Simulation summary

Task: estimate the PET-OMat-S (machine-learned potential) result for GeSi5N8 (space group Pm) (ε_biax = -1.6% in the (001) plane).
Answer: elastic strain energy 7.690 meV per atom and direction-averaged in-plane stress σ_ip (positive for tension) -7.155 GPa

Experiment gives Mg0.25Zn0.75O (alloy, wurtzite, P63mc) a band gap of 3.8 eV (film, 300 K, optical absorption).
Q: What does WC give for MgZn3O4 (space group Pm) (at 4 GPa)?
A: The calculated lowest direct band-gap energy E_dir is 1.225 eV.

Task: estimate the PBE result for AlZnCuMn (space group P4mm).
Answer: volume per atom 13.2 Å3/atom

Q: What does PBE give for VTa3S10 (space group Pmm2) (at 3 GPa)?
A: The lattice constant a is 4.572 angstrom, the length of lattice vector b is 8.725 angstrom, the lattice parameter c is 7.496 angstrom, the ρ is 5.077 g/cm3, the ⟨d_NN⟩ is 2.301 angstrom and the shortest bond length from Ta to its first coordination sphere is 2.246 angstrom.

Task: estimate the PBEsol result for SnZnCu2O4 (space group P-3m1).
Answer: average DOS within approximately ±0.2 eV of the Fermi level 0.570 states/eV per atom

Task: estimate the HSE06 result for ZnCdMgO3 (space group P3m1) ((0001) biaxial strain, ε_∥ = +1%, ε_⊥ = 0).
Answer: calculated E_g 1.35 eV

Q: What does PET-OMAD-S (machine-learned potential) give for CuLi2AgS2 (space group P-6m2)?
A: The heat of formation is -0.60 eV/atom.

Q: What does PBEsol give for MoZrN2 (space group P-3m1) (ε_biax = -1.5% in the (11-20) plane)?
A: The average DOS within approximately ±0.2 eV of the Fermi level is 0.333 states/eV per atom, the elastic strain energy is 10.08 meV per atom and the direction-averaged in-plane stress σ_ip (positive for tension) is -9.999 GPa.

Q: What does r²SCAN+D3(BJ) give for an isolated sheet of Sb2Se3?
A: The calculated E_g is 0.79 eV.

Task: estimate the r²SCAN+rVV10 result for Mo3WSe8 (space group Pmm2) (ε_biax = -0.75% in the (010) plane).
Answer: lattice constant a 3.285 angstrom, length of lattice vector b 13.16 angstrom, lattice parameter c 5.692 angstrom, ρ 7.447 g/cm3, ⟨d_NN⟩ 2.526 angstrom and shortest bond length from W to its first coordination sphere 2.524 angstrom

Task: estimate the HSE06@PBE result for SnGe2O6 (space group C222) (on the lattice of SnSi2O6).
Answer: calculated lowest direct band-gap energy E_dir 4.719 eV

Q: What does PBEsol give for BiNbLi2O6 (space group R3) (ε_biax = -1.5% in the (0001) plane)?
A: The lattice strain Δd/d_0 of the (0001) planes is 0.611 %.

Q: What does PET-OMat-S (machine-learned potential) give for NiPd2RuSi4 (space group Pm)?
A: The VRH shear modulus G is 74.88 GPa and the modulus of elasticity (Hill average) is 194.9 GPa.

Task: estimate the PBEsol result for InScN2 (space group R3m) (on the lattice of InAlN2) (remark: without LO-TO splitting).
Answer: highest optical phonon frequency at Γ 704 cm-1

Q: What does r2SCAN give for AlGaNAs (space group P3m1) (ε_biax = -1% in the (0001) plane)?
A: The lattice constant a is 3.547 angstrom, the lattice parameter c is 5.977 angstrom, the ρ is 4.734 g/cm3, the ⟨d_NN⟩ is 2.052 angstrom, the shortest bond length from N to its first coordination sphere is 1.876 angstrom and the maximum first-shell N–neighbour separation r_max is 1.876 angstrom.

Q: What does LDA give for In4NAs3 (space group R3m) (ε_biax = +1.2% in the (10-10) plane)?
A: The lattice parameter c is 40.80 angstrom, the ρ is 5.957 g/cm3, the ⟨d_NN⟩ is 2.432 angstrom, the shortest bond length from N to its first coordination sphere is 2.145 angstrom, the maximum first-shell N–neighbour separation r_max is 2.422 angstrom and the lattice strain Δd/d_0 of the (10-10) planes is -1.150 %.